Calculated properties

| Crystal | Space group | System | Theory | Remark | Result | expt. |
|---|---|---|---|---|---|---|
| lanthanum gold telluride (LaAuTe2) | Pnnm | - | GGA-PBEsol | - | E_f -0.89 eV atom⁻¹ | - |
| ordered Sc0.4In0.4Ga0.2N | R3m | - | PET-OMAD-S+D3(BJ) (machine-learned potential) | - | E_f -0.89 eV atom⁻¹ | - |
| Y2CS | P63/mmc | - | r²SCAN | - | calculated lowest direct bandgap 0.575 eV | - |
| hafnium zirconium platinum telluride (HfZrPtTe6) | Cm | - | optB88-vdW | doubtful: the gap is so narrow that the bands may be crossed or inverted | calculated lowest direct bandgap 0.162 eV | - |
| chromium nitride (Cr4N) | Cmmm | - | MACE-MPA-0 (machine-learned potential) | - | lowest optical-branch frequency at the BZ center (negative for an imaginary mode) 83.41 cm-1 | - |
| RbLiMg3O4 | Cm | - | HSE | without LO-TO splitting | highest phonon wavenumber at q = 0 (without LO–TO splitting) 634 cm-1 | - |
| P2Te5 | C2/m | - | r2SCAN+SOC | doubtful: it includes the strain energy of another functional's geometry | E_f 0.15 eV atom⁻¹ | - |
| barium lead fluoride (BaPbF4) | P4/mmm | - | SG4 | - | E_f -3.05 eV atom⁻¹ | - |
| SnAg2STe2 | P3m1 | - | HSE | - | electronic DOS in a window of about ±0.2 eV centered on the Fermi energy 0.477 states/eV per atom | - |
| LiK3Rb2O2Te | Pmm2 | - | SevenNet-0 (machine-learned potential) | - | K0 20 GPa | - |
| ordered Cd0.25Hg0.25Zn0.5S | I-42m | in the unit cell of MgHgZn2S4 | GGA-PBEsol | without LO-TO splitting | highest phonon wavenumber at q = 0 (without LO–TO splitting) 323 cm-1 | - |
| α-Bi2O3 | - | (001) plane strained biaxially by +1.6% | r²SCAN | - | static dielectric constant ε0 31.1 | unstrained Bi2O3 (P21/c): static permittivity 18.2 (298 K, at 2 MHz) |
| calcium iridium germanide (CaIrGe2) | R-3m | - | WC | - | electronic DOS in a window of about ±0.2 eV centered on the Fermi energy 0.585 states/eV per atom; average Fermi velocity 4.117 10⁵ m/s | - |
| osmium ruthenium iron phosphide (OsRuFe2P8) | C2/m | +2% uniaxial deformation along [001], cell otherwise fixed | r²SCAN | - | energy relative to the unstrained structure 8.279 meV/atom; σ (uniaxial, tension positive) 9.403 GPa | - |
| 1T-NbTe2 | P-3m1 | - | optB88-vdW | without LO-TO splitting | highest phonon wavenumber at q = 0 (without LO–TO splitting) 244 cm-1 | NbTe2 (monoclinic distorted 1T, C2/m): highest zone-centre phonon 254.1 cm⁻¹ (Raman spectroscopy) |
| sodium thallium indium bromide (Na2TlInBr4) | P2/m | +3% uniaxial deformation along [100], cell otherwise fixed | r²SCAN | without LO-TO splitting | highest phonon wavenumber at q = 0 (without LO–TO splitting) 145 cm-1 | - |
| barium germanide (BaGe2) | R-3m | - | SCAN | - | electronic DOS in a window of about ±0.2 eV centered on the Fermi energy 0.184 states/eV per atom; average Fermi velocity 4.001 10⁵ m/s | - |
| TaNi6Sn intermetallic | P4/mmm | - | rVV10 | - | cell volume per atom 13.0 A^3/atom | - |
| LiFeO6Cl | P312 | - | PBEsol+U+SOC | doubtful: the run may have ended in a false, metastable or unconverged electronic or spin state | largest local magnetic moment (spin contribution) 2.097 μB; magnitude of the largest atomic orbital magnetic moment 0.037 μB | - |
| CsMg4Bi3 intermetallic | P4/mmm | - | GGA-PBEsol | - | cell volume per atom 32.8 A^3/atom | - |
| cadmium lead tin sulfide (Cd3PbSn2S6) | Pm | - | PET-MAD-S 1.6 (machine-learned potential) | - | ω_max(Γ) of the simulation cell 270.1 cm-1 | - |
| Hf2PdPt5 intermetallic | I4/mmm | - | PET-OMAD-S (machine-learned potential) | - | E_f -1.08 eV atom⁻¹ | - |
| silver boride (AgB) | R-3m | - | GGA-PBEsol | doubtful | average Fermi velocity 7.603 10⁵ m/s | - |
| calcium cobalt oxide (CaCo2O6) | P-31m | +2.25% uniaxial strain parallel to [11-20] | TM | - | electronic DOS in a window of about ±0.2 eV centered on the Fermi energy 0.517 states/eV per atom; spin polarisation of the electronic states near the Fermi level -99.97 %; largest local magnetic moment (spin contribution) 1.047 μB | - |